Calculations on zinc-blende AlP in F-43m with RPBE yield a volume of 21.3 Å³/atom.
With DFT (PBEsol), we obtain for cubic LiAg3 in Pm-3m, No. 221 a volume of 16.0 Å³/atom.
Calculations on monoclinic ScVMo2 in P2/m, No. 10 ((010) biaxial strain, ε = -1.5%) with DFT (PBEsol) yield a volume of 15.5 Å³/atom.
Calculations on tetragonal NaLi2F3 in I4/mmm, No. 139 (+1% [001] uniaxial strain) with DFT (PBE) yield a volume of 10.2 Å³/atom.
Calculations on cubic Ag3Pt in Pm-3m, No. 221 ((001) biaxial strain, ε = +0.75%) with PW91 yield a volume of 17.2 Å³/atom.
With DFT (PBEsol), we obtain for In6MoO12 in R-3 a volume of 12.3 Å³/atom.
Calculations on orthorhombic Ca2BiTaO6 in Pmm2, No. 25 with rev-vdW-DF2 yield a volume of 16.5 Å³/atom.
With Stillinger-Weber (force field), we obtain for CdHgS2 in R3m a volume of 25.0 Å³/atom.
Calculations on rhombohedral Cd5Se2Te3 in R3m, No. 160 with PBE+D3(BJ) yield a volume of 32.2 Å³/atom.
Calculations on cubic PtNiSi in F-43m, No. 216 with AM05 yield a volume of 14.2 Å³/atom.
Calculations on orthorhombic Al3PAs2 in Imm2, No. 44 with GFN1-xTB (tight binding) yield a volume of 21.5 Å³/atom.
Calculations on LaYAl2O6 in R32 (-2.4% biaxial strain in the (0001) plane) with DFT (PBE) yield a volume of 10.4 Å³/atom.
Calculations on tetragonal Mn2HF in P-4m2, No. 115 with MACE-MPA-0 (machine-learned potential) (remark: doubtful: it relaxed to a cell whose proportions differ from the given one's by over 8%) yield a volume of 14.6 Å³/atom.
Calculations on tetragonal Ba2ZrTiO6 in P4mm, No. 99 (-1% [100] uniaxial strain) with PET-MAD-S 1.6 (machine-learned potential) yield a volume of 13.9 Å³/atom.
Calculations on L12 Cu3Al with EAM (force field) yield a volume of 12.0 Å³/atom.
In experiments on TiS2 (C2/m), the volume is 39.12 Å³/atom (diffraction). With DFT (PBEsol), we obtain for cubic TiS2 a volume of 18.5 Å³/atom.
In the lab, Cu3PS4 (Pmn21) shows a volume of 17.52 Å³/atom (diffraction). Calculations on monoclinic Cu3PS4 in P21, No. 4 with DFT (PBEsol) yield a volume of 17.3 Å³/atom.
Calculations on Ga4SeS3 in P3m1 (+0.8% biaxial strain in the (0001) plane) with PET-MAD-S 1.6+D3(BJ) (machine-learned potential) yield a volume of 22.4 Å³/atom.
Experiment gives Ge (Fd-3m) a volume of 22.63 Å³/atom (298 K, diffraction). Calculations on 4H-Ge in P63/mmc, No. 194 with rSCAN yield a volume of 23.0 Å³/atom.
With DFT (PBE), we obtain for hexagonal Ca2Sn in P63/mmc, No. 194 a volume of 30.6 Å³/atom.
With DFT-LDA, we obtain for orthorhombic Sn2AsBr in Amm2, No. 38 (+3% [100] uniaxial strain) a volume of 26.3 Å³/atom.
With PET-OMat-S (machine-learned potential), we obtain for tetragonal Cd2TeSe in P-4m2, No. 115 ((110) biaxial strain, ε = -3.6%) a volume of 32.1 Å³/atom.
With PBE+D3(BJ), we obtain for rhombohedral GaAlNSb in R3m, No. 160 (under 4 GPa) a volume of 16.9 Å³/atom.
With PET-OMAD-S (machine-learned potential), we obtain for RbSrLaTeO6 in F-43m (+1.6% biaxial strain in the (111) plane) (remark: doubtful: the cells may differ in a second way, such as a distortion that only some of them made, so their differences needn't come from the stated change) a volume of 16.3 Å³/atom.
Calculations on BaSeS in Cc with DFT (PBEsol) yield a volume of 30.6 Å³/atom.
Calculations on tetragonal CaCu2O4 in I41/a, No. 88 ((001) biaxial strain, ε = -3%) with r2SCAN meta-GGA yield a volume of 10.5 Å³/atom.
With DFT (PBE), we obtain for hexagonal KSr2AsCl2 in P-6m2, No. 187 a volume of 32.6 Å³/atom.
Calculations on orthorhombic GaAlNAs in Pmc21, No. 26 with DFT (PBEsol) yield a volume of 16.0 Å³/atom.
With PET-OMAD-S (machine-learned potential), we obtain for Mo2Ti2Si3Ge in Pm a volume of 14.9 Å³/atom.
With PET-OMat-S (machine-learned potential), we obtain for cubic NaLiV4O8 in F-43m, No. 216 a volume of 11.3 Å³/atom.
Calculations on hexagonal Ga2SbCl in P-6m2, No. 187 with DFT-LDA yield a volume of 25.8 Å³/atom.
Measurements on Mg2SiO4 (Pnma) find a volume of 10.33 Å³/atom (298 K, diffraction). With rigid-ion Morse (force field), we obtain for Mg2SiO4 in I-42d a volume of 11.6 Å³/atom.